DFT results

Crystal	Symmetry	System	observed	Method	Remark	Volume [Å³/atom]
Cu7Al	P2/m	-	-	DFT-PBE	-	12
trigonal In<sub>3</sub>Au<sub>2</sub>Ag	P3m1, no. 156	-	-	PET-OMat-S (machine-learned potential)	doubtful: it relaxed to a cell whose proportions differ from the given one's by over 8%	23
monoclinic ordered SnS<sub>0.75</sub>Se<sub>1.25</sub>	Cm, no. 8	ordered Cm structure with 46% unlike-atom pairs	-	PBE+D3(BJ)	-	25
MgO	F-43m	-	MgO (Fm-3m): volume = 9.33 Å³/atom (298 K, diffraction)	SevenNet-0 (machine-learned potential)	-	12
orthorhombic Mo<sub>2</sub>TaTi	Pmmm, no. 47	-	-	DFT (LDA)	-	15
rhombohedral Ti<sub>4</sub>CaSe<sub>8</sub>	R-3m, no. 166	-	-	MACE-MPA-0 (machine-learned potential)	-	25
cubic strontium titanium oxide	Pm-3m, no. 221	-	volume = 11.91 Å³/atom (diffraction)	AM05	-	12
C11b niobium disilicide	-	+1% (001) biaxial strain	unstrained NbSi2 (P6222): volume = 14.60 Å³/atom (diffraction)	PET-OMat-S (machine-learned potential)	-	15